Simulation summary

1. Sr3GeN (Pnma): r²SCAN+rVV10 spin polarisation of the current, negative for the minority spin 0.0 %, root-mean-square Fermi velocity 5.19 10⁵ m/s, lowest plasma frequency of any direction 0.32 eV, resistivity times mean free path 58.2 10⁻¹⁶ Ω m², resistivity times mean free path, along the best axis 21.1 10⁻¹⁶ Ω m², highest plasma frequency 4.16 eV
2. Sc2ZrS4 (Cmmm): isotropic Eliashberg theory in r²SCAN superconducting temperature by isotropic Eliashberg theory in r2SCAN 2.7 K
3. Ag2Te3 (C2): DD-r²SCANH with spin-orbit coupling excess of the least direct gap over the band gap by DD-r2SCANH 0.23 eV
4. NaCl-type terbium arsenide: r²SCAN+rVV10 density 7.91 g/cm³, energy above competing phases -293 meV/atom, states at Fermi level 0.09 per eV per atom
5. Ra3Ho4O9 (R-3c), no spin: r2SCAN meta-GGA volume 17 Å³ per atom
6. La2ReO5 (I4/m): r2SCAN meta-GGA density 7.49 g/cm³, energy above competing phases -48 meV/atom, cohesive energy 6.77 eV/atom
7. LuBi2ScO6 (R3): r²SCAN+D4 density 8.51 g/cm³, energy above competing phases 40 meV/atom
8. D019 Fe3Sn (P63/mmc): r2SCAN meta-GGA spin polarisation of the current 74 %, lowest plasma frequency of any direction 4.94 eV, highest plasma frequency of any direction 5.51 eV, resistivity times mean free path 12.0 10⁻¹⁶ Ω m², resistivity times mean free path, along the best axis 10.0 10⁻¹⁶ Ω m², resistivity times mean free path, along the worst axis 13.3 10⁻¹⁶ Ω m²
9. delta-lithium aluminum oxide: Boltzmann equation in r²SCAN mean lattice thermal conductivity at 300 K by the Boltzmann equation in r2SCAN 20.61 W/(m K); vs observed: LiAlO2 (P41212): thermal conductivity = 13.5 W/(m K) (300 K, experimental value quoted from Ortiz et al.)
10. PbSbO2Cl (Cmcm): r²SCAN+rVV10 volume 19 Å³ per atom; vs observed: volume = 18.69 Å³/atom (diffraction)
11. Tl3InCl4 (Pmm2): r²SCAN+rVV10 lowest optical vibration 11 cm⁻¹, highest vibration at Γ, with the longitudinal shift 197 cm⁻¹
12. In3SeCl7 (P3m1): HSE06+D3 computed least direct gap 3.82 eV, density 3.92 g/cm³, energy above competing phases 25 meV/atom
13. Fe2OF3 (Amm2): r²SCAN+U density 4.40 g/cm³, energy above competing phases 29 meV/atom
14. ordered GeI0.5Cl1.5 (Pm): r²SCAN+rVV10 formation energy -0.7 eV per atom
15. Sc2GaF9 (P-3m1): r2SCAN meta-GGA density 2.99 g/cm³, energy above competing phases 5 meV/atom, cohesive energy 5.37 eV/atom
16. KTiO(BO3) (P3c1): r2SCAN meta-GGA volume 13 Å³ per atom